{"formula": "In5AlN6", "sg": "P31m", "xc": "PBEsol", "a-axis length [Å]": 5.996, "cell parameter along the c axis [Å]": 5.593, "ρ_calc [g/cm^3]": 6.532, "mean nearest-neighbour (NN) spacing [Å]": 2.043}
{"formula": "In2GaP2As", "sg": "P3m1", "xc": "PBEsol", "remark": "doubtful: the gap is so narrow that the bands may be crossed or inverted", "calculated E_gap [eV]": 0.05}
{"formula": "ZrNbCN", "sg": "R3m", "xc": "LAK", "DOS within ~0.2 eV of EF [states/eV per atom]": 0.349, "mean Fermi velocity ⟨vF⟩ [10⁵ m/s]": 6.314}
{"formula": "CrMoN2", "sg": "Pmm2", "case": "ε_biax = -1.5% in the (001) plane, all other strains zero", "xc": "vdW-DF-cx", "DOS within ~0.2 eV of EF [states/eV per atom]": 0.590, "mean Fermi velocity ⟨vF⟩ [10⁵ m/s]": 3.692, "strain energy Es [meV/atom]": 12.60, "half-trace of the in-plane stress tensor (compression negative) [GPa]": -15.54}
{"formula": "WAl2", "sg": "Cmmm", "case": "in the unit cell of TiAl2", "xc": "PBEsol", "mean nearest-neighbour (NN) spacing [Å]": 2.755, "average distance from the W site to its 12 nearest neighbors [Å]": 2.801}
{"formula": "Cu", "sg": "Fm-3m", "xc": "TPSS", "DOS within ~0.2 eV of EF [states/eV per atom]": 0.296, "mean Fermi velocity ⟨vF⟩ [10⁵ m/s]": 11.06}
{"formula": "PbPt3S4", "sg": "Pmmm", "xc": "LDA (VWN)", "DOS within ~0.2 eV of EF [states/eV per atom]": 0.405}
{"formula": "MnBi2Se4", "sg": "C2/m", "xc": "LDA+U", "maximum atom-resolved spin moment [Bohr magnetons]": 4.435, "lab value": "ordered moment 3.45 μB (single crystal, for Mn, 4.2 K, single-crystal neutron diffraction)"}
{"formula": "WP2", "sg": "Cmc21", "case": "+1% biaxial strain in the (100) plane, other dimensions held", "xc": "PBE", "DOS within ~0.2 eV of EF [states/eV per atom]": 0.186, "strain energy Es [meV/atom]": 4.273, "half-trace of the in-plane stress tensor (compression negative) [GPa]": 4.554}
{"formula": "indium oxide", "sg": "C2/m", "case": "+2% (100) biaxial strain", "xc": "PET-OMAD-S+D3(BJ) (machine-learned potential)", "V/N [Å³/atom]": 13.3, "lab value": "unstrained In2O3 (R-3c): volume 12.61 Å³/atom (diffraction)"}
{"formula": "carbon", "case": "ultrathin sheet, in-plane strain: +1.2%, biaxial", "xc": "LCBOP (force field)", "min. optical phonon freq. at Γ (imag. as negative) [cm⁻¹]": 827.5}
{"formula": "SRO", "sg": "C2/m", "case": "+1% (100) biaxial strain", "xc": "MACE-MPA-0 (machine-learned potential)", "V/N [Å³/atom]": 13.3, "lab value": "unstrained SrRuO3 (Pnma): volume 12.08 Å³/atom (diffraction)"}